First-principles data

We ran HSE06+D3 on platinum(IV) sulfide in No. 166 and found that its calculated least direct gap is 1.91 eV, its calculated band gap with spin-orbit coupling is 1.49 eV, its density is 7.69 g/cm³ and its energy above competing phases is 29 meV/atom. As measured, PtS2 (P-3m1) has a band gap of 0.7 eV (powder, quoted from Hulliger) and a density of 7.85 g/cm³ (300 K). We ran hybrid DFT (HSE06) on Ca2VO3 in No. 164 and found that its calculated least direct gap is 3.15 eV, its density is 4.04 g/cm³ and its energy above competing phases is 19 meV/atom.